First-principles data

crystal  symmetry  functional  remark  result  experimental value
B2CrO6V  R-3  PBE  -  highest magnetic moment on any atom 2.49 μ_B; volume magnetization μ0M 0.65 T; ferromagnetic stabilization energy relative to the lowest competing magnetic order 14 meV per magnetic atom  -
F8FeGe  C2/m  r2SCAN+U  -  highest magnetic moment on any atom 3.17 μ_B; volume magnetization μ0M 0.00 T; ferromagnetic stabilization energy relative to the lowest competing magnetic order -6.9 meV per magnetic atom  -
F3Ni  P312  r2SCAN  -  highest magnetic moment on any atom 1.61 μ_B; volume magnetization μ0M 0.00 T; ferromagnetic stabilization energy relative to the lowest competing magnetic order -28 meV per magnetic atom  -
CuF6Mn2  P2  r2SCAN+U  -  highest magnetic moment on any atom 4.22 μ_B; volume magnetization μ0M 0.42 T; ferromagnetic stabilization energy relative to the lowest competing magnetic order -53 meV per magnetic atom  -
CoN2W  P6_3/mmc  r2SCAN  -  highest magnetic moment on any atom 2.27 μ_B; volume magnetization μ0M 0.00 T; absolute value of the spin polarization at EF 0.0 %; ferromagnetic stabilization energy relative to the lowest competing magnetic order -71 meV per magnetic atom  -
FeOS4Sr4  Cmc2_1  r2SCAN  -  highest magnetic moment on any atom 3.05 μ_B; volume magnetization μ0M 0.00 T; ferromagnetic stabilization energy relative to the lowest competing magnetic order -134 meV per magnetic atom  -
F12Ni3PtRb4  P4/mmm  r2SCAN+U  -  highest magnetic moment on any atom 1.75 μ_B; volume magnetization μ0M 0.00 T  -
Fe3Mg3O8  R-3m  r2SCAN  -  highest magnetic moment on any atom 3.61 μ_B; volume magnetization μ0M 0.49 T; absolute value of the spin polarization at EF 100 %; ferromagnetic stabilization energy relative to the lowest competing magnetic order -133 meV per magnetic atom  -
beta-Fe2O5P  -  HSE06  -  highest magnetic moment on any atom 3.84 μ_B; volume magnetization μ0M 0.00 T; ferromagnetic stabilization energy relative to the lowest competing magnetic order -40 meV per magnetic atom  Fe2O5P (Pnma): ordered moment = 4.22 μB (for Fe, the larger of two iron sites, at 12.1 K)
AsMnNaO4  Imma  r2SCAN+U  -  highest magnetic moment on any atom 4.27 μ_B; volume magnetization μ0M 0.00 T; ferromagnetic stabilization energy relative to the lowest competing magnetic order -20 meV per magnetic atom  -
Fe2VO4  Imma  r2SCAN  -  highest magnetic moment on any atom 3.62 μ_B; volume magnetization μ0M 0.32 T; absolute value of the spin polarization at EF 10 %; ferromagnetic stabilization energy relative to the lowest competing magnetic order -217 meV per magnetic atom  Fe2VO4 (spinel, Fd-3m): saturation moment per atom = 0.103 μB (4.2 K)
FeO5Rb3  I4/mcm  r2SCAN  -  highest magnetic moment on any atom 1.28 μ_B; volume magnetization μ0M 0.20 T; ferromagnetic stabilization energy relative to the lowest competing magnetic order 3 meV per magnetic atom  -
TiFeCo2  Fm-3m  PBE  -  highest magnetic moment on any atom 2.85 μ_B; volume magnetization μ0M 1.27 T; absolute value of the spin polarization at EF 10 %; ferromagnetic stabilization energy relative to the lowest competing magnetic order 92 meV per magnetic atom  -
rutile VO2  P42/mnm  r2SCAN+U  -  highest magnetic moment on any atom 0.85 μ_B; volume magnetization μ0M 0.40 T  -
BiMnO3  R3  r2SCAN+U  -  highest magnetic moment on any atom 3.84 μ_B; volume magnetization μ0M 0.75 T; absolute value of the spin polarization at EF 100 %  BiMnO3 (monoclinic perovskite, C2): ordered moment = 3.2 μB (for Mn, 20 K, neutron powder diffraction); BiMnO3 (monoclinic perovskite, C2/c): saturation moment per atom = 0.78 μB (ceramic, 5 K, magnetization)
Fe3O4  Imma  r2SCANh  -  highest magnetic moment on any atom 3.77 μ_B; volume magnetization μ0M 0.08 T; ferromagnetic stabilization energy relative to the lowest competing magnetic order -153 meV per magnetic atom  Fe3O4 (Fd-3m): ordered moment = 3.7 μB (powder, for Fe, 298 K, B (octahedral) site, room temperature uncertain); Fe3O4 (inverse spinel, Fd-3m): saturation magnetisation = 0.603 T (saturation)
Ba2EuO6Sb  R-3  r2SCAN  the magnetic order is undecided  highest magnetic moment on any atom 5.91 μ_B; volume magnetization μ0M 0.45 T; ferromagnetic stabilization energy relative to the lowest competing magnetic order 0.0 meV per magnetic atom  -
FeKO4P  I-4  r2SCAN+rVV10  -  highest magnetic moment on any atom 3.29 μ_B; volume magnetization μ0M 0.00 T; ferromagnetic stabilization energy relative to the lowest competing magnetic order -4 meV per magnetic atom  -
As4Eu2LaPd4  Pmmm  r2SCAN  the magnetic order is undecided  highest magnetic moment on any atom 6.77 μ_B; volume magnetization μ0M 0.70 T; absolute value of the spin polarization at EF 56 %; ferromagnetic stabilization energy relative to the lowest competing magnetic order 3 meV per magnetic atom  -
FePdOCl3  Pmn21  r2SCAN+U+rVV10  -  highest magnetic moment on any atom 3.88 μ_B; volume magnetization μ0M 0.00 T; ferromagnetic stabilization energy relative to the lowest competing magnetic order -116 meV per magnetic atom  -
CoCrLa2O6  P2_1/c  r2SCAN  -  highest magnetic moment on any atom 2.34 μ_B; volume magnetization μ0M 0.31 T; ferromagnetic stabilization energy relative to the lowest competing magnetic order 26 meV per magnetic atom  -
Cs4CuNiS4  I222  r2SCAN  -  highest magnetic moment on any atom 1.45 μ_B; volume magnetization μ0M 0.00 T; ferromagnetic stabilization energy relative to the lowest competing magnetic order -7 meV per magnetic atom  -
FeKO  I4/mmm  r2SCAN  -  highest magnetic moment on any atom 2.58 μ_B; volume magnetization μ0M 0.00 T; ferromagnetic stabilization energy relative to the lowest competing magnetic order -58.5 meV per magnetic atom  -
CuFeKS2  Cm  r2SCAN  -  highest magnetic moment on any atom 3.22 μ_B; volume magnetization μ0M 0.00 T; ferromagnetic stabilization energy relative to the lowest competing magnetic order -47 meV per magnetic atom  -